Simulation summary

Compound; Symmetry; System; Theory; Remark; Result; measured
2H-CuYO2; P6_3/mmc, #194; -; HSE06; -; "theoretical smallest direct gap 4.06 eV; theoretical electronic band gap Eg with SOC included 3.93 eV"; CuYO2 (phase not stated): optical gap = 3.5 eV
Y3ScO6; R-3; -; the Bethe-Salpeter equation for an X-ray absorption spectrum (on r2SCAN's bands); at one of O's 2 sites; BSE absorption cross-section at the first O K-edge peak 2.29 Mb; -
hexagonal Al3Hf4; P6/mmm, #191; -; r²SCAN; -; total magnetic moment per atom 0.00 μ_B/atom; -
orthorhombic Bi2Ca; Cmcm, #63; (010) facet; r2SCAN+rVV10; -; E_vac − EF 3.56 eV; -
HgCd4Ga2Se8; I-4m2; temperature: 600, bands: hse06, carriers: electrons, doping: 19; perturbation theory (r2SCAN); -; electronic dielectric constant supplied to AMSET 7.1; -
trigonal GaPd3Sc2; P-3m1, #164; (10-12) facet; r²SCAN; -; surface energy σ 1.23 J/m²; -
orthorhombic IST (In3SbTe2); Immm, #71; -; r2SCAN+rVV10, for the best-conducting or the mean polarisation; above a zero of ε1 at 1.39 eV that is too damped to count; energy ħω_pl of the lowest plasma resonance (highest-conductivity or mean polarisation) 14.10 eV; -
orthorhombic PtNa2Te2; Cmc2_1, #36; -; r2SCAN+rVV10; -; ΔHf -0.79 eV per atom; -
hexagonal LaHTe; P-6m2, #187; carriers: holes, per-atom: 0.05; PBEsol; -; "superconducting transition temperature at a doping of 0.05 holes per atom 2.2 K; Tc (anisotropic, 0.05 holes/atom) 4.2 K; λ at 0.05 holes/atom 0.54; ω_log at 0.05 holes/atom 14.4 meV"; -
anti-Ruddlesden-Popper Ca4Sb2O; -; -; r²SCAN; -; "shear modulus 37 GPa; modulus of elasticity 90 GPa"; -
NiMnSc2O6; P21/c; -; Boltzmann equation in r2SCAN+U; -; "r2SCAN+U coherence fraction κC/(κP + κC) at 300 K 15.01 %; r2SCAN+U average phonon linewidth-to-frequency ratio at 300 K 2.5 %"; -
hR24-tungsten triboride; -; -; the Boltzmann equation for a metal (on r2SCAN's electron-phonon coupling, with PBEsol's spin-orbit correction); -; "electron MFP at 300 K (r²SCAN, incl. SOC correction if any) 21.7 nm; resistivity due to electron-phonon scattering at 300 K 18.09 μΩ cm; electrical resistivity of a square nanowire 8 nm wide at 300 K (r2SCAN, with any SOC correction) 54.1 μΩ cm; r2SCAN Drude scattering time τ of electrons at 300 K, including any SOC correction 33.1 fs; resistivity anisotropy ρ_max/ρ_min (r2SCAN, with any spin-orbit correction) 1.23; phonon-limited resistivity at 300 K along the most conductive direction (r2SCAN, with any spin-orbit correction) 15.87 μΩ cm"; -
HfSiO4; I41/amd; temperature: 300, grain: 20; Boltzmann equation in PBEsol; -; "isotropic average of κph at T = 300 K from the Peierls-Boltzmann equation at the PBEsol level 19.48 W m-1 K-1; lowest directional κL at 300 K from the PBEsol phonon Boltzmann transport equation 18.75 W m-1 K-1; lattice thermal conductivity anisotropy κ_max/κ_min at 300 K (PBEsol, BTE) 1.12; average phonon linewidth-to-frequency ratio at 300 K from the Boltzmann transport equation with PBEsol 1.08 %; relative contribution of phonon coherences to the lattice thermal conductivity at 300 K (BTE, PBEsol) 1.66 %; κl,avg (300 K, grain size 20 nm, BTE/PBEsol) 5.74 W m-1 K-1"; thermal conductivity = 13.3 W/(m K) (polycrystal, 97.6% dense, 303 K, laser flash and hot disk)
orthorhombic InSrCl3; Cmcm, #63; -; rev-vdW-DF2; -; ΔHf -1.98 eV per atom; -
tetragonal Sc2La2Si2O; I4/mmm, #139; -; r²SCAN; -; theoretical VBM–CBM gap 0.00 eV; -
monoclinic Sn2Be2AsP3; C2, #5; -; r²SCAN; -; "r2SCAN λep at a hole doping of 0.1 h⁺/atom 0.41; r2SCAN ωln for hole doping of 0.1 per atom 26.6 meV; Tc (anisotropic, r2SCAN, 0.1 holes/atom) 1.0 K; superconducting critical temperature Tc at a hole concentration of 0.1 per atom in r2SCAN 1.1 K"; -
cubic Ir6Sr5O18; Im-3, #204; -; r²SCAN; -; "theoretical density 7.77 g/cc; energy above the lowest-energy combination of other phases 148 meV atom⁻¹; E_coh 5.13 eV per atom; DOS(EF) 0.46 per eV per atom"; -
pyrite-type magnesium ditelluride; -; -; HSE06; -; V/N 29.3 Å^3/atom; volume = 28.89 Å³/atom (diffraction)
tetragonal Ga2AuTi; P4/mmm, #123; (100) facet; r²SCAN; -; surface energy σ 1.45 J/m²; -
AgMg2AlSe4; I-42m; -; Boltzmann equation in r2SCAN+rVV10; -; "fraction of the phonon thermal conductivity carried by interband tunneling at 300 K (r2SCAN BTE) 3.88 %; lattice thermal conductivity anisotropy ratio κ_max/κ_min at 300 K (BTE, r2SCAN) 1.06; smallest eigenvalue of the κL tensor at 300 K (r2SCAN-BTE) 2.50 W m-1 K-1; mean phonon Γ/ω at 300 K (r2SCAN BTE) 2.00 %; r²SCAN+rVV10 κl,avg at T = 300 K 2.6 W m-1 K-1"; -
rhombohedral In4CdP4S; R3m, #160; -; HSE06; -; "Nv*K* (electrons, HSE06) 0.9; me* (HSE06, lightest direction) 0.11 m_0; HSE06 electron effective mass along the heaviest direction 0.11 m_0; minimum same-k energy spacing from the lowest conduction band to the next near the conduction band minimum in HSE06 0.66 eV; assured Nv*K* for electrons (HSE06) 0.9; assured m*_DOS,e (HSE06) 0.10 m_0"; -
Sr3Co(CN)3; P63/m; -; phonons at Γ and the response to a field (r2SCAN); -; "static permittivity entered in the AMSET transport calculation 11.9; effective polar-optical-phonon (POP) energy 37 meV"; -
stannite-type CdCu2SiTe4; -; -; HSEsol; -; "theoretical smallest direct gap 1.34 eV; theoretical electronic band gap Eg with SOC included 1.10 eV; theoretical density 5.93 g/cc; energy above the lowest-energy combination of other phases -13 meV atom⁻¹"; density = 5.86 g/cm³ (stannite, 300 K, X-ray)
monoclinic GaInZnTeS3; P2/m, #10; -; r2SCAN+rVV10; -; "theoretical density 4.69 g/cc; E_coh 3.47 eV per atom"; -